The (0001) surface of Nb2RhC (space group R-3m) was studied in PBEsol, where its surface energy per unit area equals 2.22 J/m².

Within r2SCAN, AuGaTe2 (space group I-42d, No. 122) is found to have a cell volume per atom of 30.1 Å^3/atom.

Within r2SCAN, Sr4PtBi2 (space group I-42d, No. 122) is found to have a volumetric mass density of 6.59 g/cm³, a decomposition energy (negative if stable) of 69 meV/atom and a cohesive energy of 3.47 eV/atom.

ZnFe2O3 (space group F222) was studied in r2SCAN+U, where its magnetic moment equals 0.00 Bohr magnetons per atom.

Within r2SCAN+rVV10, a (10-11)-oriented surface of Rh2Sn3S3 (space group R-3, No. 148) is found to have a surface energy per unit area of 1.11 J/m².

The (10-1) surface of Cs2HgZn2SiTe6 (space group C2/c) was studied in r2SCAN+rVV10 (remark: perhaps lowered by a distortion), where its surface energy per unit area equals 0.32 J/m².

Within r2SCAN, the (116) surface of TiPd3Pt4 (space group I4/mmm) is found to have a work function Φ of 5.11 eV.

Within r2SCAN, Li2LuYFe2H12 (space group P-4m2, No. 115) is found to have a G-modulus of 56 GPa and an elastic modulus of 137 GPa.

Within r2SCAN, MgO is found to have a cell volume per atom of 9.3 Å^3/atom. Experiment gives it a volume of 9.34 Å³/atom (diffraction).

Within r2SCAN, Na3GaV2O4 (space group C2/m, No. 12) is found to have a cell volume per atom of 12.4 Å^3/atom.

Within r2SCAN+rVV10, Ta9IrSb2 (space group I4/mmm, No. 139) is found to have a bulk elastic modulus of 207 GPa.

ordered HfTe0.75Se1.25 (space group R3m, No. 160) was studied in r2SCAN, where its magnetic moment equals 0.00 Bohr magnetons per atom.

Within AMSET without the carriers' screening of phonons (r2SCAN's bands fitted to HSE06's, with spin-orbit coupling), Ag3Cu5O4 (space group C2/m, No. 12) (temperature: 600, bands: hse06, carriers: electrons, doping: 19) is found to have an n-type carrier mobility at 600 K computed with AMSET of 10 cm² V⁻¹ s⁻¹, an electron drift mobility along the second-best axis at T = 600 K from AMSET of 9 cm² V⁻¹ s⁻¹, a ratio of POP to total scattering rate for electrons in the pristine crystal at T = 600 K of 85 %, an intrinsic electron–polar-phonon scattering rate at 600 K of 137.3 per ps, an AMSET-calculated mobility at 600 K for an electron concentration of 10¹⁹ cm⁻³ of 9 cm² V⁻¹ s⁻¹ and an AMSET n-type conductivity at 600 K for n = 10¹⁹ cm⁻³ of 14 S/cm.

Within r2SCAN, CsFe2As2 (space group I4/mmm, No. 139) is found to have a calculated electronic band gap of 0.27 eV. In the lab, it shows a band gap of 0 eV (a metal, no gap).

Within r2SCAN, CrCoB8 (space group P2/m) is found to have a volumetric mass density of 4.51 g/cm³, a decomposition energy (negative if stable) of 33 meV/atom, a cohesive energy of 5.93 eV/atom and a N(EF) of 0.14 per eV per atom.

Os11IrSi12 (space group P1, No. 1) was studied in r2SCAN, Reuss's bound at 300 K, where its BR (300 K, r2SCAN) equals 206.7 GPa.

Within r2SCAN, the (310) surface of Ti4O3N (space group Pm-3m) (remark: perhaps lowered by a distortion) is found to have a surface energy per unit area of 1.38 J/m².

Within rev-vdW-DF2, LiWN2 (space group P63/mmc) is found to have a cell volume per atom of 9.6 Å^3/atom.

Within HSE06, Au7InGa3Rh3O14 (space group P-3, No. 147) is found to have a calculated electronic band gap of 1.65 eV.

Within r2SCAN, the (100) surface of BiNbO4 (space group P2/c) is found to have a surface energy per unit area of 0.57 J/m².

Within r2SCAN, HfMn2FeCo4 (space group P4/mmm) is found to have a volumetric mass density of 9.55 g/cm³, a decomposition energy (negative if stable) of 29 meV/atom, a cohesive energy of 4.80 eV/atom and a N(EF) of 0.33 per eV per atom.

A (10-14)-oriented surface of Zn4Ga5Al3O16 (space group R3m, No. 160) was studied in r2SCAN, where its surface energy per unit area equals 1.41 J/m².

Within the Boltzmann equation for a metal (r2SCAN, scaled by Ziman's formula, with PBEsol's spin-orbit correction), HfTa2N (space group P4/nmm, No. 129) is found to have a ρph(77 K) from Ziman's formula (r2SCAN, with any SOC correction) of 6.62 μΩ cm.

Ba4ZnGaN4 (space group P-1, No. 2) was studied in r2SCAN, where its principal component of the electric field gradient at the gallium nucleus equals -19.87 10²¹ V/m², its EFG asymmetry parameter η at Ga equals 0.69, its NQR frequency ν_NQR of gallium-69 equals 44.23 MHz and its CQ(⁶⁹Ga) equals 82.14 MHz.

Within r2SCAN, ScHf7Os8 (space group I4/mmm) is found to have a bulk elastic modulus of 230 GPa.

Within Boltzmann equation in PET-MAD, on a structure that the potential relaxed and DFT didn't, BaNiO3 (space group P6_3/mmc, No. 194) (temperature: 300) is found to have a mean lattice thermal conductivity κL at room temperature (BTE, machine learning potential) of 16.58 W/mK, a MLIP-BTE lattice thermal conductivity κL in the best-conducting direction at room temperature of 43.35 W/mK, a Boltzmann-transport lattice thermal conductivity κl along the poorest-conducting direction at room temperature from a machine-learned force field of 3.19 W/mK, a κph anisotropy ratio (max/min, 300 K, MLFF + BTE) of 13.59, an average isotopically pure lattice thermal conductivity at room temperature (BTE, machine-learning potential) of 17.55 W/mK and a mean ratio of phonon linewidth to phonon frequency at room temperature from the Boltzmann equation with MLIP force constants of 1.34 %.

KBaMgGaS4 (space group I-4, No. 82) was studied in r2SCAN, where its magnetic moment equals 0.00 Bohr magnetons per atom.

Within r2SCAN, Ba2AuO4 (space group I4/mmm) is found to have a volumetric mass density of 7.76 g/cm³, a decomposition energy (negative if stable) of 61 meV/atom, a cohesive energy of 4.49 eV/atom and a N(EF) of 0.08 per eV per atom.

Within r2SCAN+rVV10, LaSnS (space group P4/nmm) is found to have a bulk elastic modulus of 71 GPa.

TiWCl6 (space group P-31m, No. 162) was studied in r2SCAN+U+rVV10, where its volumetric mass density equals 3.71 g/cm³ and its decomposition energy (negative if stable) equals 35 meV/atom.

VO (space group P6_3/mmc, No. 194) (temperature: 300) was studied in r2SCAN+U (remark: without scattering by spins), where its largest eigenvalue of κ_lat (r2SCAN+U, phonon BTE, T = 300 K) equals 60.75 W/mK, its average lattice thermal conductivity of the isotopically pure crystal at room temperature (BTE, r2SCAN+U) equals 57.42 W/mK, its κL along a at room temperature (BTE, r2SCAN+U) equals 55.70 W/mK, its lattice thermal conductivity along the b axis at room temperature (BTE, r2SCAN+U) equals 55.70 W/mK and its phonon thermal conductivity in the c direction at room temperature from the BTE with r2SCAN+U force constants equals 60.75 W/mK.

Within r2SCAN, cubic Hf3N4 (space group I-43d) is found to have a volumetric mass density of 13.09 g/cm³, a decomposition energy (negative if stable) of 79 meV/atom and a cohesive energy of 7.30 eV/atom. In the lab, Hf3N4 (I-43d) shows a density of 13.06 g/cm³ (cubic (c-Hf3N4)).